First-principles data

ZnGeO2 (No. 129) / r²SCAN / DOS within ~0.2 eV of E_F: 0.129 states/eV per atom
ZrCd2 (I4/mmm) / GGA-PBE / DOS within ~0.2 eV of E_F: 0.643 states/eV per atom / average Fermi velocity: 5.362 10⁵ m/s
ScCu2AlO4 (P312) / GGA-PBEsol / hole eff. mass (directional harmonic avg.): 3.661 m₀
Sc5Al2P7 (No. 12), -2% biaxial strain in the (010) plane / r²SCAN / longest P bond length in the first coordination shell: 2.663 Å / strain along the (010) plane normal: 0.887 %
ordered Mg0.75Cd0.25F2 (No. 65), +4.5% uniaxial strain along [100], other dimensions held / GGA-PBEsol / average electron effective mass: 0.56 m₀
MnHg2S3 (I-4m2) / optB86b-vdW / magnetization M: 0.00 μ_B/atom
2H-WSe2, +2% uniaxial strain along [11-20] / GFN1-xTB (tight binding) / minimum optical phonon frequency ω_min at the Γ point (imaginary modes negative): 22.10 cm-1
CuPt-ordered GaP0.5As0.5, +0.8% uniaxial strain along [0001] / GFN1-xTB (tight binding) / total energy per atom referenced to zero strain: 0.487 meV atom⁻¹ / tension-positive uniaxial stress: 0.848 GPa
W (No. 229) / GFN1-xTB (tight binding) / volume: 17.1 A^3/atom [experimental value: volume = 15.85 Å³/atom (diffraction)]
Na3Li5CrO6 (No. 185) / r²SCAN / magnetization M: 0.13 μ_B/atom
KTi2TaO6 (No. 99), at 5 GPa / PET-OMat-S (machine-learned potential) (remark: not the ground state) / volume: 12.4 A^3/atom
Ta4WS8 (No. 164) / PBE+D3(BJ) / enthalpy of formation: -1.01 eV per atom
PrNi2Sb2 (P4/nmm) / GGA-PBE / length of lattice vector a: 4.488 Å / cell parameter along the c axis: 10.03 Å
PbF2 (No. 92) / PET-MAD-S 1.6 (machine-learned potential) / volume: 18.0 A^3/atom [experimental value: PbF2 (Fm-3m): volume = 17.46 Å³/atom (diffraction)]
ordered GaP0.25As0.75 (No. 156), at 3 GPa / GGA-PBE / volumetric strain: -4.140 %
Tl2InGaSe4 (No. 121) / GGA-PBE / length of lattice vector a: 8.248 Å / cell parameter along the c axis: 6.764 Å / mass density: 6.563 g/cm3 / avg. NN distance r_NN: 2.722 Å / minimum first-shell distance around Se: 2.474 Å / longest Se bond length in the first coordination shell: 2.645 Å
ordered Zr0.5Ti0.5Si2 (No. 38) / DFT-LDA / DOS within ~0.2 eV of E_F: 0.228 states/eV per atom
ZrCuPb (No. 194) / GGA-PBE / volume: 19.8 A^3/atom
CsCl-type RuSi (No. 221) / LAK (remark: doubtful) / DOS within ~0.2 eV of E_F: 0.116 states/eV per atom
Ru3Pt (No. 44), +2.25% biaxial strain in the (001) plane / r²SCAN / longest Ru bond length in the first coordination shell: 2.790 Å / strain along the (001) plane normal: -1.574 %
Sr2ZrRuO6 (No. 123) / GGA-PBEsol / DOS within ~0.2 eV of E_F: 0.416 states/eV per atom / spin polarization P close to the Fermi level: 8.79 % / largest local spin magnetic moment μ_spin: 0.511 μ_B
w-BN (P63mc) / PBE0@PBE / calculated electronic band gap: 7.24 eV [experimental value: BN (hexagonal, P63/mmc): band gap = 5.8 eV (298 K)]
Al3GaO6 (Cm), -4.5% biaxial strain in the (010) plane / HSE06@PBE / calculated electronic band gap: 6.24 eV [experimental value: Al3GaO6 (alloy, R-3c): band gap = 7.88 eV (film, XPS energy-loss onset)]
BeO (No. 216), -0.8% biaxial strain in the (111) plane / r²SCAN / volume: 6.8 A^3/atom [experimental value: unstrained BeO (P63mc): volume = 6.90 Å³/atom (diffraction)]